Calculated properties

- orthorhombic intermetallic VMn<sub>3</sub> (Immm): r²SCAN (remark: the magnetic order is undecided) largest site-resolved magnetic moment 3.56 Bohr magnetons, magnetization 0.00 T, abs(P(E<sub>F</sub>)) 0.00 %
- orthorhombic sodium gallium germanide NaGaGe<sub>3</sub> (Pnma): rev-vdW-DF2 mean atomic volume 21.7 A^3/atom
- tetragonal chromium technetium silicide CrTc<sub>4</sub>Si<sub>3</sub> (I4/mcm): r²SCAN largest site-resolved magnetic moment 2.26 Bohr magnetons, magnetization 0.00 T, abs(P(E<sub>F</sub>)) 0.00 %, energy by which FM order is favored over the best competing order -303.9 meV per magnetic atom
- tetragonal YB<sub>2</sub>C<sub>2</sub> (I4/mcm), spin-orbit: if heavy: phonons alone in r2SCAN, at 300 K intrinsic (phonon-limited) resistivity ρ at 300 K 14.83 μΩ cm, electron mean free path λ at 300 K (r2SCAN, with any SOC correction) 10.5 nm
- monoclinic BaWO<sub>3</sub>F<sub>2</sub> (P2<sub>1</sub>), start: r²SCAN: G0W0@r2SCAN G0W0-corrected r2SCAN minimum direct band gap 6.07 eV, offset of the smallest direct gap above the band gap in G0W0 starting from r2SCAN 0.03 eV
- cubic CoAsTe (P2<sub>1</sub>3), (100)-oriented surface, non-spin-polarized: r²SCAN VBM depth below vacuum 4.89 eV
- rhombohedral scandium tungsten nitride ScWN<sub>3</sub> (R3c), (10-14)-oriented surface: r²SCAN (remark: may be polar) specific surface energy 2.31 J/m²
- rhombohedral arsenic trioxide (R3c): r²SCAN mean atomic volume 15.4 A^3/atom; vs expt.: As2O3 (P21/c): volume 15.41 Å³/atom (diffraction)
- rhombohedral thallium bismuth telluride (R3m), temperature: 300, bands: hse06, carriers: holes, doping: 19: AMSET without the carriers' screening of phonons (r2SCAN's bands fitted to HSE06's, with spin-orbit coupling) AMSET hole drift mobility at T = 300 K 696 cm2/V·s, AMSET-calculated p-type mobility at 300 K along the axis with the second-highest mobility 915 cm2/V·s, Fröhlich scattering fraction for holes in the impurity-free crystal at 300 K 96 %, intrinsic hole–polar-phonon scattering rate at 300 K 24.6 per ps, μ<sub>h</sub> (p = 10¹⁹ cm⁻³, 300 K, AMSET) 151 cm2/V·s, σ (p = 10¹⁹ cm⁻³, 300 K, AMSET) 242 S/cm
- orthorhombic intermetallic Gd<sub>2</sub>Mn<sub>2</sub>Ni<sub>5</sub>Cu<sub>3</sub> (Cmcm): r²SCAN mean atomic volume 14.5 A^3/atom
- orthorhombic lithium gallium silicide LiGa<sub>6</sub>Si (Cmce): r2SCAN+rVV10 modulus of rigidity 38 GPa, Young's modulus of elasticity 95 GPa
- hexagonal Ca<sub>3</sub>SbBO<sub>3</sub> (P6<sub>3</sub>/mmc), (10-12)-oriented surface: r²SCAN specific surface energy 0.98 J/m²
- orthorhombic scandium cobalt boride ScCoB<sub>4</sub> (Pbam): r²SCAN D<sub>calc</sub> 4.76 g/cc, atomization energy per atom 6.24 eV atom⁻¹, total density of states (TDOS) at E<sub>F</sub> 0.309 per eV per atom
- rhombohedral calcium magnesium tin sulfide CaMgSn<sub>2</sub>S<sub>4</sub> (R-3m): r2SCAN+rVV10 net spin moment 0.00 Bohr magnetons per atom
- monoclinic potassium copper oxide K<sub>5</sub>CuO<sub>4</sub> (P2<sub>1</sub>/c), (011)-oriented surface: r2SCAN+U (remark: may be polar) specific surface energy 0.47 J/m²
- monoclinic Pt<sub>8</sub>Ir<sub>2</sub>Te<sub>3</sub>Se<sub>17</sub> (Pm): r²SCAN D<sub>calc</sub> 8.61 g/cc, atomization energy per atom 4.07 eV atom⁻¹
- tetragonal lithium copper zinc telluride LiCu<sub>2</sub>ZnTe<sub>4</sub> (I-42m): r2SCAN+rVV10 spectral width of the transparent region above the lowest plasmon frequency 0.00 eV, width of the energy window where the principal components of Re ε differ in sign 0.00 eV, C* 39, L* colour parameter 51, a* value 21, CIE 1976 colour parameter b* 33
- tetragonal copper magnesium niobium telluride Cu<sub>4</sub>MgNb<sub>2</sub>Te<sub>8</sub> (I-4m2), temperature: 600, bands: hse06, carriers: holes, doping: 19: strained cells' levels (r2SCAN, without spin-orbit coupling) hole deformation potential 1.4 eV
- Re2OsIr (Pmm2), (011) surface: r²SCAN specific surface energy 3.48 J/m²
- trigonal Pd<sub>2</sub>HfSe<sub>2</sub>S<sub>4</sub> (P-3m1), start: r²SCAN, carriers: electrons: G0W0@r2SCAN G₀W₀ conduction-band effective mass in the light-mass direction 0.62 m₀, G0W0 electron effective mass along the heaviest direction 3.81 m₀, assured electron density-of-states effective mass (G0W0) 2.19 m₀, G₀W₀ conduction-band complexity factor 9, assured electron complexity factor (G0W0) 7.7
- monoclinic chromium rhodium oxide CrRh<sub>3</sub>O<sub>6</sub> (Pc): r²SCAN D<sub>calc</sub> 7.32 g/cc, E<sub>compound</sub> − E<sub>competing</sub> phases 11 meV atom⁻¹, atomization energy per atom 4.95 eV atom⁻¹
- tetragonal magnesium mercury silicide Mg<sub>4</sub>Hg<sub>2</sub>Si (P4/mmm): r²SCAN intermediate principal plasma energy normalized to the largest 1, fraction of incident solar radiation absorbed by a flat surface 35 %, daylight transmittance at a film thickness of 10 nm 17 %, −ε′/ε″ (300 nm) 1.34, reflectance R at λ = 300 nm 70 %, difference in %R between polarizations (λ = 300 nm) 14 points
- wurtzite zinc sulfide (P6<sub>3</sub>mc): r2SCAN+rVV10 bulk modulus B 81 GPa; vs expt.: bulk modulus 76 GPa (single crystal)
- WRuGe (F-43m): HSE06 heat of formation -0.12 eV atom⁻¹